When A-type Y₂O₃ (0001) in P3̄m1 (11.6 Å thick) is calculated with HSE06@PBE, the theoretical direct gap E_g,dir is 5.969 eV. In the lab, bulk Y2O3 (cubic, Ia-3) shows a band gap of 5.6 eV.
When monoclinic ZrMo₃Se₃Te₅ in Pm is calculated with vdW-DF-C09, the average DOS within approximately ±0.4 eV of the Fermi level is 0.472 states/eV per atom.
When trigonal TaNbCN in P3m1 is calculated with BLYP (remark: doubtful: it includes the strain energy of another functional's geometry), the heat of formation is -0.8 eV/atom.
We ran PBE+D3 on Al2Ga2AsPSb2 in Pm and found that its heat of formation is -0.3 eV/atom.
When trigonal CaCuAlSb₂ in P3m1 is calculated with MACE-MPA-0 (machine-learned potential), the bulk modulus is 45 GPa.
When the (11-20) surface of In2NP in P3m1 (5.8 Å film) is calculated with PW91, the ionization potential is 5.1 eV.
We ran r²SCAN on oxygen replacing nitrogen (site 3 of 4) in monoclinic GeSi₂N₄ in P2₁/m (on 1 of 16 sublattice sites) and found that its total spin moment per cell is 1 Bohr magnetons and its maximum atom-resolved spin moment is 0.337 Bohr magnetons.
When chlorine replacing nitrogen (next to 4 Ta and 2 W) in orthorhombic TaWN₂ in Pmm2 (on 1 of 16 sublattice sites) is calculated with GGA-PBEsol, the average DOS within approximately ±0.4 eV of the Fermi level is 0.398 states/eV per atom.
When the (010) surface of Si2N2O in Cmc21 (8.3 Å film) is calculated with GGA-PBE, the avg. NN distance r_NN is 1.654 angstrom, the slab thickness between the outermost nuclei is 7.002 angstrom and the minimum interatomic distance is 1.613 angstrom.
When monoclinic Hf₂PS₂Cl in Pm is calculated with HSE06@PBE, the theoretical direct gap E_g,dir is 1.080 eV.
When tetragonal TiNbRu₂ in P4/mmm is calculated with r²SCAN, the cell volume per atom is 15 Å3/atom.
We ran PBE+D3 on chalcopyrite CuInSe₂ (110) in I4̄2d (4.2 Å thick) and found that its ionization potential is 5.1 eV. As measured, CuInSe2 (I-42d) has an ionisation energy of 5.65 eV (single crystal, (011) face, photoelectron spectroscopy).
We ran GGA-PBEsol on aluminum replacing silicon in hexagonal SiO₂ in P6₃22 (on 1 of 12 sublattice sites) and found that its total spin moment per cell is 1.002 Bohr magnetons.
We ran GGA-PBEsol on monoclinic ZrS₂ (001) in P2₁/c (9.3 Å thick) and found that its E_vac − E_CBM is 4.4 eV.
We ran r²SCAN on the (100) surface of Sc2Ni2Sn in P4/mbm (3.6 Å film) and found that its work function Φ is 3.3 eV.
We ran GGA-PBE on the (010) surface of TaNb3O8 in Cmmm (7.0 Å film) and found that its avg. NN distance r_NN is 1.949 angstrom, its slab thickness between the outermost nuclei is 6.556 angstrom and its minimum interatomic distance is 1.877 angstrom.
We ran HSE on rhombohedral ordered Cs₀.₅Rb₀.₅H in R3̄m and found that its theoretical direct gap E_g,dir is 3.382 eV.
When tetragonal Hf₂TiC₂O in I4/mmm is calculated with GGA-PBEsol, the cell volume per atom is 11 Å3/atom.
When tetragonal MnCuZn₂ (110) in P4/mmm (5.8 Å thick) is calculated with DFT-LDA, the average DOS within approximately ±0.2 eV of the Fermi level is 0.638 states/eV per atom, the degree of spin polarisation around E_F is -27.81 % and the maximum atom-resolved spin moment is 3.588 Bohr magnetons.
We ran DFT-LDA on hexagonal HfSe (112̄0) in P6̄m2 (3.5 Å thick) and found that its average DOS within approximately ±0.2 eV of the Fermi level is 1.341 states/eV per atom.
We ran r²SCAN on a neutral Sn vacancy in SnBi in Imm2 (under +2.4% of biaxial strain in the (100) plane, 32-atom cell, Sn-rich) (remark: doubtful: it includes the strain energy of another functional's geometry) and found that its energy of formation is 0.2 eV.
We ran DFT-LDA on tetragonal TiAu₄ (110) in I4/m (9.1 Å thick) and found that its avg. NN distance r_NN is 2.733 angstrom, its slab thickness between the outermost nuclei is 7.952 angstrom and its minimum interatomic distance is 2.678 angstrom.
When CdIn4As4S in R3m is calculated with PET-OMAD-S (machine-learned potential), the cell volume per atom is 28 Å3/atom.
We ran r²SCAN on a neutral Ni vacancy (next to 5 Co, 3 Ge, 3 Ni and 2 Si) in Co2Ni2SiGe in Pm (24-atom cell) and found that its average DOS within approximately ±0.4 eV of the Fermi level is 0.548 states/eV per atom, its degree of spin polarisation around E_F is -31.19 %, its total spin moment per cell is 7.668 Bohr magnetons and its maximum atom-resolved spin moment is 1.320 Bohr magnetons.